With SCAN0, we obtain for Ga3BP4 (R3m) a theoretical band gap Eg of 2.47 eV. Calculations on Ba2Cu (Amm2) with MS-B86bl yield a theoretical band gap Eg of 0.00 eV. Calculations on Ba3OS2 (P-3m1) (+1.6% uniaxial deformation along [1-100]) with B1WC yield a theoretical band gap Eg of 3.01 eV. Calculations on Ta5V (Cmmm) (+1.5% biaxial strain in the (010) plane) with WC yield a theoretical band gap Eg of 0.00 eV. Calculations on Ga2SeTe2 (Cc) with HSE06 yield a theoretical band gap Eg of 2.03 eV. Measurements on Ga2SeTe2 (defect zincblende with ordered vacancy planes, F-43m) find a band gap of 1.22 eV (optical transmission and reflectance). Calculations on Ir5Al4Ge (P4/mmm) with HSE06 yield a theoretical band gap Eg of 0.00 eV. Calculations on A15 trichromium silicide with LDA yield a theoretical band gap Eg of 0.00 eV. In the lab, it shows a band gap of 0 eV (A15, metallic, no gap). With PBEsol, we obtain for MgZn5Te6 (P3m1) (biaxial ε∥ = -1.6%, (10-10) plane) a theoretical band gap Eg of 1.27 eV. Calculations on W10AgAu (C2/m) with HSE06 yield a theoretical band gap Eg of 0.00 eV. With HSE12, we obtain for SrGa2Ge2 (P-3m1) a theoretical band gap Eg of 0.00 eV. With LDA, we obtain for InScAl3N5 (R3m) a theoretical band gap Eg of 1.68 eV. Calculations on MnNi2O6 (P-31m) with HSE06 yield a theoretical band gap Eg of 2.25 eV. With PBEsol, we obtain for Tl2WO4 (I-42m) a theoretical band gap Eg of 2.16 eV. With r²SCAN+rVV10, we obtain for Mg2Zn2S3Te (Amm2) (under 1 GPa pressure) a theoretical band gap Eg of 1.55 eV. With r²SCAN+rVV10, we obtain for Hf2Zr3NbN6 (P-6m2) a theoretical band gap Eg of 0.00 eV. With HSE06, we obtain for CaZrIr2Al (I-4m2) a theoretical band gap Eg of 0.00 eV. Calculations on LaAuAl3 (I4mm) with HSE06 yield a theoretical band gap Eg of 0.00 eV. Measurements on it find a band gap of 0 eV (a metal, no gap). Calculations on Ba2Sr2Ag4SbAs3 (Cm) with HISS yield a theoretical band gap Eg of 0.73 eV. With PBEsol, we obtain for Sr4As2HBr (R-3m) a theoretical band gap Eg of 1.40 eV. Calculations on Ge4S2SeTe (Cm) (at 1.5 GPa) with HSE06 yield a theoretical band gap Eg of 0.43 eV. Calculations on Hg3Mg4Se7 (R3) with SOGGA yield a theoretical band gap Eg of 0.84 eV. Calculations on InAlPBi (P2221) with r2SCAN yield a theoretical band gap Eg of 0.00 eV. With r2SCAN, we obtain for kotulskite (palladium monotelluride) (under uniaxial strain of +2.4% in the [1-100] direction, other dimensions fixed) a theoretical band gap Eg of 0.00 eV. Experimentally, unstrained PdTe (P63/mmc) has a band gap of 0 eV (a metal, no gap). Calculations on AgSn2 (Fm-3m) (biaxial ε∥ = +1.6%, (111) plane) with HSE06 yield a theoretical band gap Eg of 0.00 eV. Calculations on Nb3V2Ge (Cmmm) with PBEsol yield a theoretical band gap Eg of 0.00 eV. With r2SCAN, we obtain for Rb2MgZnSTe2 (Cm) a theoretical band gap Eg of 2.60 eV. Calculations on ordered PtSe0.25S0.75 (I-42m) with HISS yield a theoretical band gap Eg of 2.25 eV. With HSEsol, we obtain for Al2In2PAsSb2 (Fmm2) (+2% uniaxial strain along [100]) a theoretical band gap Eg of 1.03 eV. With LDA, we obtain for CdSiCl6 (R-3) a theoretical band gap Eg of 2.10 eV. Calculations on Li4HfS4 (I-42m) with HSE06 yield a theoretical band gap Eg of 4.18 eV. With r²SCAN+SOC, we obtain for TaSnSe2 (P-6m2) (-0.75% uniaxial strain along [1-100]) a theoretical band gap Eg of 0.00 eV. Calculations on NbWRu6Si4 (I4/mmm) (-0.5% uniaxial deformation along [001]) with HSE06 yield a theoretical band gap Eg of 0.00 eV.